Computed values

| compound | space group | system | theory | remark | result | experiment |
|---|---|---|---|---|---|---|
| GaAlZn$_2$Ag$_2$Se$_6$ | P1, #1 | -3% uniaxial strain along [010] | GGA-PBEsol | doubtful: the gap is so narrow that the bands may be inverted | hole effective mass (harmonic mean over directions) 0.781 m_0 | - |
| PbMn$_4$Sc$_4$Si$_3$ | I4mm, #107 | no spin | r²SCAN | doubtful: it includes the strain energy of another functional's geometry | ΔE vs. FM start 574.9 meV per Mn atom | - |
| Li2TiF6 | P42/mnm | +2.4% biaxial strain in the (100) plane | GGA-PBEsol | - | V/N 10.9 Å^3/atom | unstrained Li2TiF6 (P42/mnm): volume 10.64 Å³/atom (diffraction) |
| AuEu$_2$Ge | Fm$\bar{3}$m, #225 | - | SCAN | - | DOS near E$_F$ (about ±0.2 eV) 2.385 states/eV per atom; average v$_F$ 1.034 10⁵ m/s; spin polarisation of the electronic states near the Fermi level 89.82 %; largest atomic spin magnetic moment 6.546 Bohr magnetons | - |
| Mn3AuN | P-4m2 | - | r²SCAN | doubtful: two programs disagree under PBEsol | formation energy -0.54 eV per atom | - |
| PbAg$_2$SiSe$_2$Te$_2$ | C2, #5 | - | HSE | - | computed direct band gap 1.630 eV | - |
| AlIrNbLi | P4$_2$22, #93 | - | SevenNet-0 (machine-learned potential) | - | formation energy -0.36 eV per atom | - |
| YNi2Ge | P63/mmc | - | r²SCAN | - | ρ 7.157 g cm⁻³; average nearest-neighbour interatomic distance 2.505 Å; unit cell dimension a 4.060 Å; lattice parameter c 9.066 Å; average distance from the Ge site to its 6 nearest neighbors 2.405 Å | - |